Computed values

[PBEsol] ordered In₀.₂₅Ga₀.₂₅Al₀.₅N (space group P3m1, no. 156), [11̄00] axis strained uniaxially by +1%: calculated electronic band gap = 1.2 eV
[HSE06] ordered Sn₀.₅Ge₀.₅Bi₂Se₄, nanosheet, under an in-plane biaxial strain of -1.2%: calculated electronic band gap = 0.4 eV
[PBEsol] HfVTiN3 (space group P3m1): calculated electronic band gap = 0.0 eV
[r2SCAN] Sb₂Se₂SnTe₂, nanosheet: calculated electronic band gap = 0.4 eV
[HSE06@PBE] Pb2HfZrO6 (space group P4/mmm): calculated electronic band gap = 3.5 eV
[GW (G0W0 from PBE)] wurtzite gallium mononitride: calculated electronic band gap = 2.6 eV [measured: band gap = 3.44 eV (2H, direct)]
[PBE0] GaO₆Sc₃ (space group R3, no. 146), pressure: 4 GPa: calculated electronic band gap = 7.2 eV
[r2SCAN+D3(BJ)-ATM] Sr2CaTi3O9 (space group P4/mmm): calculated electronic band gap = 2.3 eV
[r2SCAN] PSN (space group P4/mmm, no. 123): calculated electronic band gap = 1.8 eV [measured: Pb2ScNbO6 (alloy, Pm-3m): band gap = 3.2 eV (optical absorption edge)]
[PW91] ordered Ta₀.₂₅Nb₀.₇₅As₀.₅P₀.₅ (space group Cm, no. 8): calculated electronic band gap = 0.0 eV
[HSEsol] hafnium(IV) oxide, nanosheet, under an in-plane biaxial strain of +2.4%: calculated electronic band gap = 6.3 eV
[HSE06] Cs2S3 (space group Cmc21), +1% biaxial strain in the (010) plane: calculated electronic band gap = 2.4 eV
[LAK] CGeSi₂ (space group P4̄m2, no. 115), [110] axis strained uniaxially by +1%: calculated electronic band gap = 0.3 eV
[PBE] Bi₂Pd₃Se₂ (space group C2/m, no. 12), +3% biaxial strain parallel to (010), zero out-of-plane strain: calculated electronic band gap = 0.0 eV [measured: unstrained Bi2Pd3Se2 (C2/m): band gap = 0 eV (a metal, no gap)]
[GW (G0W0 from PBE)] ordered Ge₀.₅Si₀.₅O₂ (space group Cmmm, no. 65), [100] axis strained uniaxially by +1.6%: calculated electronic band gap = 5.4 eV
[r2SCAN] GeO₄Ti (space group F4̄3m, no. 216), with the lattice vectors of SiGeO₄: calculated electronic band gap = 6.0 eV
[PBE+U] CdCoO₃ (space group P4/mmm, no. 123), pressure: 8 GPa: calculated electronic band gap = 0.0 eV
[PBE0@PBE] CdSiTe₄Zn (space group C2, no. 5): calculated electronic band gap = 2.8 eV
[PBE] B2 AuMg (space group Pm-3m): calculated electronic band gap = 0.0 eV
[GW (G0W0 from PBE)] zinc tungsten oxide (space group P2/c, no. 13), [100] axis strained uniaxially by +1.5%: calculated electronic band gap = 4.3 eV
[PBE] silicon(IV) oxide (space group P6₂22, no. 180): calculated electronic band gap = 5.6 eV [measured: SiO2 (phase not stated): band gap = 8.8 eV (approximate value)]
[HSE06] 4H-carborundum, ε = -2.4% along [0001], all other strain components zero: calculated electronic band gap = 3.2 eV [measured: unstrained SiC (4H, P63mc): band gap = 3.26 eV (indirect)]
[PBEsol] CoF₁₁NaZr₂ (space group C2/m, no. 12) (remark: doubtful): calculated electronic band gap = 0.0 eV
[PBE] Mn₃O₈Ru (space group Pm, no. 6), [100] axis strained uniaxially by -0.8% (remark: not the ground state; doubtful): calculated electronic band gap = 0.0 eV
[HSE06@PBE] gamma-magnesium orthogermanate, under biaxial strain of +2% in the (110) plane: calculated electronic band gap = 4.8 eV [measured: Mg2GeO4 (spinel, Fd-3m): optical gap = 5.1 eV (film, spectroscopic ellipsometry)]
[HSE06@PBE] ZrSi2O6 (space group C222): calculated electronic band gap = 6.7 eV
[r2SCAN] Ge₃NiRu₅Si₃ (space group Imm2, no. 44): calculated electronic band gap = 0.0 eV
[HSEsol] GeYSb3Te7 (space group P3m1): calculated electronic band gap = 0.6 eV
[PBE0+D4] ordered Cd₀.₅Zn₀.₅Se₀.₅S₀.₅ (space group Pmm2, no. 25), -3% biaxial strain parallel to (001), zero out-of-plane strain: calculated electronic band gap = 2.7 eV [measured: Cd0.5Zn0.5Se0.5S0.5 (wurtzite, P63mc): band gap = 2.45 eV (film, 300 K, optical transmission)]
[HSEsol] NbReS₈W₂ (space group Pmm2, no. 25): calculated electronic band gap = 1.2 eV
[PBE0] Bi₂Pd₂SrZr (space group R3m, no. 160): calculated electronic band gap = 0.8 eV
[GW (G0W0 from LDA)] BN₂Sc (space group P3m1, no. 156): calculated electronic band gap = 3.0 eV